Computed values

According to DFT (r2SCAN), Pb3Sc4O9 [R-3] has an energy of formation of -2.8 eV/atom.

At the hybrid DFT (HSE06) level, Cd<sub>2</sub>Zn<sub>3</sub>S<sub>2</sub>Se<sub>3</sub> [R3m, no. 160] shows a calculated band gap of 1.8 eV.

At the PET-OMAD-S (machine-learned potential) level, In2Ga2AsSb3 [Pmm2] shows a volume of 30 Å³/atom.

According to GAM, HgZn<sub>2</sub>Te<sub>3</sub> [Imm2, no. 44] has a volume of 34 Å³/atom.

According to BEEF-vdW, TaCoGe [P4/nmm] has an energy of formation of -0.3 eV/atom.

According to DFT-PBEsol, BeAl<sub>2</sub>Te<sub>3</sub>Se [P1, no. 1] (+1.5% strain applied along the [100] axis) has a static permittivity of 10.

According to PET-MAD-S 1.6 (machine-learned potential), Al5AsSb4 [Imm2] has a shear modulus (Hill average) of 29.71 GPa, a Young's modulus (Hill average) of 75.19 GPa, a Poisson's ratio (Hill average) of 0.265, a Vickers hardness (empirical estimate) of 4.487 GPa, a longitudinal speed of sound in a polycrystal of 4.755 km/s and a transverse speed of sound in a polycrystal of 2.687 km/s.

At the DFT (r2SCAN) level, LaPdSb [F-43m, no. 216] shows a hole mass (harmonic mean over directions) of 0.175 m_e.

According to DFT-PBEsol, Mg<sub>2</sub>PtZn [P6<sub>3</sub>/mmc, no. 194] has an elastic constant C33 of 138.9 GPa, an elastic constant C44 of 24.46 GPa, a Poisson's ratio (Hill average) of 0.344, a longitudinal speed of sound in a polycrystal of 4.268 km/s, a transverse speed of sound in a polycrystal of 2.083 km/s and an elastic Debye temperature of 268.5 K.

At the DD-PBE0 level, Ba<sub>2</sub>AlTaO<sub>6</sub> [Fm-3m, no. 225] (at 10 GPa) shows a calculated smallest direct gap of 5.577 eV.

According to HSEsol, VPd2Cd [Cmmm] has a calculated band gap of 0.0 eV.

At the hybrid DFT (HSE06) level, LaPdGe<sub>2</sub>Si [I4mm, no. 107] (-2% equibiaxial strain in (100)) shows a calculated band gap of 0.0 eV.

At the DFT (r2SCAN) level, Hf<sub>5</sub>Hg [P4/mmm, no. 123] shows a lowest optical phonon at the zone centre (negative if imaginary) of 54.82 cm⁻¹.

At the DFT-PBEsol level, HgTe [P4<sub>2</sub>/mnm, no. 136] (+1.5% equibiaxial strain in (001)) shows a calculated band gap of 0.0 eV. Experimentally, unstrained HgTe (F-43m) has a band gap of 0 eV (a semimetal, at an unstated temperature).

At the hybrid DFT (HSE06) level, CaRuO4 [I41/a] (-1% biaxial strain in the (001) plane) (remark: without LO-TO splitting) shows a top optical phonon of 879 cm-1.

According to DFT (r2SCAN), CsHg2InSe4 [I222] (remark: without LO-TO splitting) has a top optical phonon of 242 cm-1.

At the DFT-PBEsol level, NiRh2 [Immm] shows an energy of formation of 0.0 eV/atom.

According to PET-MAD-S 1.6 (machine-learned potential), InGa4P2Sb3 [R3m] has a lowest optical phonon at the zone centre (negative if imaginary) of 35.38 cm⁻¹.

According to DFT-PBEsol, Hf<sub>4</sub>C<sub>2</sub>SbTe [P-6m2, no. 187] has a shear modulus (Hill average) of 83.73 GPa, a Young's modulus (Hill average) of 213.1 GPa, an elastic constant C11 of 232.7 GPa, an elastic constant C12 of 119.1 GPa, an elastic constant C13 of 105.6 GPa and an elastic constant C33 of 283.8 GPa.

At the PBEsol+D3 level, K<sub>5</sub>H<sub>4</sub>I [Immm, no. 71] (remark: without LO-TO splitting) shows a top optical phonon of 709 cm-1.

At the optB88-vdW level, Rb<sub>2</sub>Li<sub>2</sub>GeO<sub>4</sub> [C2/m, no. 12] shows a hole mass (harmonic mean over directions) of 2.080 m_e.

According to SCAN+rVV10, YRuPdSi<sub>2</sub> [I-4m2, no. 119] has a calculated band gap of 0.0 eV.

According to DFT (r2SCAN), AgCu [Pm-3m, no. 221] (remark: doubtful) has a mean Fermi velocity of 10.89 10⁵ m/s.

At the DFT-PBEsol level, BaIn<sub>2</sub>O<sub>2</sub> [I4<sub>1</sub>/amd, no. 141] (at the lattice parameters of BaAu<sub>2</sub>O<sub>2</sub>) shows a density of states within about 0.2 eV of the Fermi level of 0.625 states/eV per atom.

According to DFT-PBEsol, HfZrSi<sub>4</sub>C<sub>6</sub> [Cm, no. 8] has a volume of 12 Å³/atom.

According to GFN1-xTB (tight binding), B<sub>3</sub>N<sub>2</sub>P [I-4m2, no. 119] (at 9 GPa) has a calculated band gap of 3.2 eV.

At the DFT (r2SCAN) level, La<sub>2</sub>C<sub>2</sub>N<sub>4</sub>ClF [Pm, no. 6] shows a calculated band gap of 3.6 eV.

At the HSEsol level, Rb<sub>2</sub>TeBr<sub>4</sub>I<sub>2</sub> [C2/m, no. 12] (at the lattice parameters of K<sub>2</sub>TeBr<sub>4</sub>I<sub>2</sub>) shows a calculated band gap of 2.1 eV.

At the BEEF-vdW level, CaZnGa3 [I-4m2] shows a density of states within about 0.2 eV of the Fermi level of 0.232 states/eV per atom.

According to HSE03, HfZrMo<sub>2</sub>Si<sub>2</sub> [Cm, no. 8] (at the lattice parameters of HfZrTa<sub>2</sub>Si<sub>2</sub>) has a calculated band gap of 0.0 eV.

According to OFR2, SrAg5 [F-43m] (at 1 GPa) has a volume of 20 Å³/atom. Experimentally, SrAg5 (P6/mmm) at ambient pressure has a volume of 21.29 Å³/atom (diffraction).

According to r²SCAN+D3(BJ)-ATM, K<sub>2</sub>LiAlH<sub>6</sub> [Fm-3m, no. 225] (at 4.5 GPa) has a lowest optical phonon at the zone centre (negative if imaginary) of 184.2 cm⁻¹, a mean electronic relative permittivity of 3.389, a long-wavelength refractive index (mean over directions) of 1.841 and a birefringence (extraordinary less ordinary index) of 0.000.